First-principles data

Within r²SCAN+rVV10, K$_2$S$_3$ (#36) is found to have a bulk modulus B of 22 GPa.
Within r2SCAN meta-GGA, Sc$_3$In$_2$Te$_6$ (#12) is found to have a bulk modulus B of 33 GPa.
Ca$_2$ZnN$_2$ (#139) was studied in r2SCAN meta-GGA, where its bulk modulus B equals 89 GPa.
Within r2SCAN meta-GGA, RaCa6O(PO4)4 (R-3m) is found to have a bulk modulus B of 99 GPa.
KGe$_2$V$_3$O$_9$ (#194) was studied in r²SCAN+U, where its bulk modulus B equals 105 GPa.
Pr$_3$Sn (#221) was studied in r2SCAN meta-GGA, where its bulk modulus B equals 47 GPa.
wurtzite-kesterite Cu$_2$ZnSiS$_4$ was studied in r²SCAN+rVV10, where its bulk modulus B equals 90 GPa.
Na$_2$Zn$_3$SnAs$_4$ (#8) was studied in r2SCAN meta-GGA, where its bulk modulus B equals 41 GPa.
Cu$_5$Si$_2$S$_7$ (#9) was studied in r2SCAN meta-GGA, where its bulk modulus B equals 87 GPa.
SrMn$_4$O$_8$ (#12) was studied in r2SCAN meta-GGA, where its bulk modulus B equals 81 GPa.
Bi3AsTe2 (C2/c) was studied in r²SCAN+rVV10, where its bulk modulus B equals 50 GPa.
Ti$_2$VC$_2$ (#12) was studied in r2SCAN meta-GGA, where its bulk modulus B equals 197 GPa.
Na$_2$TiF$_5$ (#14) was studied in r2SCAN meta-GGA, where its bulk modulus B equals 46 GPa.
Ti$_3$GaC (#221) was studied in r2SCAN meta-GGA, where its bulk modulus B equals 164 GPa.
When ScBO3 (R-3c) is measured, the bulk modulus is 166 GPa (synchrotron powder XRD in a diamond anvil cell at room temperature). Within r²SCAN+rVV10, calcite-type ScBO$_3$ (#167) is found to have a bulk modulus B of 181 GPa.
Within r²SCAN+rVV10, Ag2GaSe3 (Cc) is found to have a bulk modulus B of 60 GPa.